Simulation summary

[DFT (PBE)] fcc Fe (space group Fm-3m): atomic volume = 11 Å³/atom [experiment: volume 11.58 Å³/atom (diffraction)]
[DFT (PBEsol)] Pt6STe5 (space group Cm, No. 8): atomic volume = 22 Å³/atom
[DFT-LDA] SnGe2Si5 (space group Cm): atomic volume = 22 Å³/atom
[DFT (PBE)] InAlPSb (space group P3m1): atomic volume = 28 Å³/atom
[DFT (PBEsol)] Sc3AlO6 (space group R3, No. 146): atomic volume = 11 Å³/atom
[DFT (PBE)] B6N3AsP2 (space group P31m): atomic volume = 9 Å³/atom
[PET-OMat-S (machine-learned potential)] ScAlGa2S6 (space group R3): atomic volume = 19 Å³/atom
[DFT (PBE)] La2Y2N3F3 (space group Pm, No. 6): atomic volume = 17 Å³/atom
[DFT-LDA] rock salt indium mononitride: atomic volume = 12 Å³/atom [experiment: InN (P63mc): volume 15.39 Å³/atom (diffraction)]
[DFT (PBE)] Nb2AsP (space group Imm2): atomic volume = 17 Å³/atom
[PET-MAD-S 1.6 (machine-learned potential)] InGaS3 (space group R32, No. 155): atomic volume = 20 Å³/atom
[r2SCAN meta-GGA] zinc-blende SiGe (space group F-43m): atomic volume = 21 Å³/atom
[DFT (PBEsol)] HfZr5N8 (space group I-4, No. 82): atomic volume = 15 Å³/atom
[DFT (PBE)] TiVO4 (space group Cmmm): atomic volume = 10 Å³/atom
[PET-OMAD-S (machine-learned potential)] MoRuAl4 (space group Cmmm, No. 65): atomic volume = 14 Å³/atom
[r2SCAN+D3(BJ)] TaW2ZrS8 (space group Pmm2, No. 25): atomic volume = 19 Å³/atom
[MACE-MPA-0 (machine-learned potential)] YScB4 (space group Immm, No. 71): atomic volume = 11 Å³/atom
[DFT (PBE)] Al3As2Sb (space group I-4m2, No. 119): atomic volume = 26 Å³/atom
[PBE+D3(BJ)] In5GaSe6 (space group Cm, No. 8): atomic volume = 29 Å³/atom
[DFT (PBE)] HfZrNiP (space group P21/m, No. 11): atomic volume = 17 Å³/atom
[DFT (PBEsol)] β-moly disilicide (space group P6222, No. 180): atomic volume = 13 Å³/atom [experiment: MoSi2 (I4/mmm): volume 13.42 Å³/atom (diffraction)]
[DFT (PBE)] CoPtNi2Si4 (space group P21/m): atomic volume = 13 Å³/atom
[DFT (PBE)] cubic strontium zirconium oxide: atomic volume = 15 Å³/atom [experiment: SrZrO3 (Pnma): volume 13.79 Å³/atom (diffraction)]
[DFT (PBE)] Ga2Al3AsSb4 (space group Imm2, No. 44): atomic volume = 29 Å³/atom
[DFT-LDA] SiGeCO6 (space group P2, No. 3): atomic volume = 12 Å³/atom
[r2SCAN meta-GGA] In2Ga3AlSb6 (space group Cm, No. 8): atomic volume = 31 Å³/atom
[DFT (PBE)] RuNiSi4 (space group P4/mmm, No. 123): atomic volume = 14 Å³/atom
[PBE+D3(BJ)] Ga3Al2As4P (space group Cm, No. 8): atomic volume = 22 Å³/atom
[DFT (PBEsol)] HfZrO4 (hafnium zirconate) (space group P21/c, No. 14): atomic volume = 13 Å³/atom
[DFT (PBEsol)] InAlAsN (space group P3m1, No. 156): atomic volume = 18 Å³/atom
[SevenNet-0 (machine-learned potential)] Cu2GaAlO4 (space group Pnnm, No. 58): atomic volume = 11 Å³/atom
[DFT (PBEsol)] Li2GeO3 (lithium metagermanate) (space group Cmc21, No. 36): atomic volume = 11 Å³/atom [experiment: volume 10.66 Å³/atom (diffraction)]